Calculated properties

G0W0 with spin-orbit coupling run on LiBiS2 (Pnma) finished: calculated electronic band gap = 2.22 eV
r²SCAN+rVV10 run on Na2HfSe3 (C2/m) finished: static k value = 16.3
r²SCAN run on NaMg2Se2Cl (Cmc21) finished: volume per atom = 26.6 A^3/atom
r²SCAN run on K2AlNbO5 (P63/mmc) finished: volume per atom = 14.4 A^3/atom
r²SCAN+rVV10 run on ZnIn2SeS2 (P3m1) finished: formation energy from the elements = -0.66 eV per atom
r²SCAN run on CaMgCd (P4/nmm) finished: volume per atom = 27.4 A^3/atom
HSE run on gallium antimonate (P21/c) finished: calculated direct band gap = 3.16 eV
r²SCAN+rVV10 run on NaUO2(BO3) (Cm) finished: magnetization M = 0.00 μB/atom
GGA-PBEsol run on Zr6MoTe2 (P-62m) finished: magnetization M = 0.00 μB/atom
r²SCAN run on ScRuSb (R-3m) (remark: the magnetic order is undecided) finished: largest local moment = 0.26 Bohr magnetons, magnetization = 0.08 T, magnitude of the spin polarization at the Fermi level = 26 %, energetic preference for ferromagnetism over the lowest-lying alternative ordering = 3 meV per magnetic atom
HSE run on KSbP2S6 (P212121) finished: calculated direct band gap = 3.24 eV; vs measured: KSbP2S6 (P21): optical gap 2.9 eV (give or take 0.1, at room temperature, by diffuse reflectance, on a powder)
LDA run on CsAu2F7 (Cc) finished: magnetization M = 0.00 μB/atom
r²SCAN run on SnAsI (Pnma) finished: CBM effective mass = 0.33 m_e
GGA-PBEsol run on W(PO4)N (Cmc21) finished: volume per atom = 14.4 A^3/atom
r²SCAN with independent particles and HSE06's gap run on Hf2TaO2N3 (Cmcm) finished: electronic contribution to the relative permittivity at the independent-particle level = 5.91, Abbe number Vd = 15.9, spread of the absorption onset energy E_onset between polarisations = 1.43 eV, photovoltaic efficiency limit for an absorber thickness of 500 nm = 3.9 %, absorption coefficient at 589 nm = 0.00 per μm
r²SCAN run on LiSnP (P4/nmm) finished: density = 4.50 g/cc, atomization energy per atom = 3.02 eV per atom, total density of states (TDOS) at EF = 0.01 per eV per atom
GGA-PBEsol run on Li3BiBrCl5 (P1) finished: calculated electronic band gap = 3.59 eV
r²SCAN run on AcAlS3 (P63/mmc) finished: TDDFT absorption depth at 30.4 nm = 130.1 nm, TDDFT absorption depth at 58.4 nm = 8.4 nm, TDDFT reflectance at 30.4 nm = 0.45 %, TDDFT reflectance at 58.4 nm = 12.6 %, absorption length ratio L_abs(30.4 nm)/L_abs(58.4 nm) = 15.5
r²SCAN+rVV10 run on ordered Rb0.5Na0.5NbO3 (R3m) finished: volume per atom = 12.9 A^3/atom
GGA-PBEsol run on LiMg2Zr (P-6m2) finished: Allen–Dynes logarithmic average frequency = 13.6 meV, intrinsic London penetration depth = 54 nm, clean-limit coherence length = 210 nm, Fermi-surface variation of the superconducting energy gap Δ = 154 %, λ × mean-squared phonon energy = 168 meV²
r²SCAN run on Hg4Sb4O5Br6 (P21/c) finished: volume per atom = 28.9 A^3/atom
r²SCAN run on Li21Nb3Rh2Te4 (P4/nmm) finished: formation energy from the elements = -0.53 eV per atom
r²SCAN run on SrPtSb-type BaPtAs finished: density = 8.65 g/cc, formation energy with respect to competing phases = 21 meV/atom, atomization energy per atom = 4.66 eV per atom, total density of states (TDOS) at EF = 0.55 per eV per atom
GGA-PBE run on Sc3Zr2Bi3 (P63/mcm) finished: formation energy from the elements = -0.53 eV per atom
r²SCAN run on YNbP (Pnma) finished: magnetization M = 0.00 μB/atom
r²SCAN run on CaPdIn (P-62m) finished: volume per atom = 22.5 A^3/atom
r²SCAN run on LiPd (I41/amd) finished: magnetization M = 0.00 μB/atom
r²SCAN run on Na2LiNb3O9 (P3c1) finished: formation energy from the elements = -2.75 eV per atom
HSE run on Cu2ZrBr6 (Cm) finished: calculated electronic band gap = 2.98 eV
r²SCAN run on LaCuGe2 (Cmcm), (001) face finished: vacuum work function = 3.75 eV
isotropic Eliashberg theory in r²SCAN run on Th2Bi (I4/mmm) finished: Tc (iso. Eliashberg, r2SCAN) = 0.0 K
r²SCAN run on PdPtAl4 (P4/mmm) finished: magnetization M = 0.00 μB/atom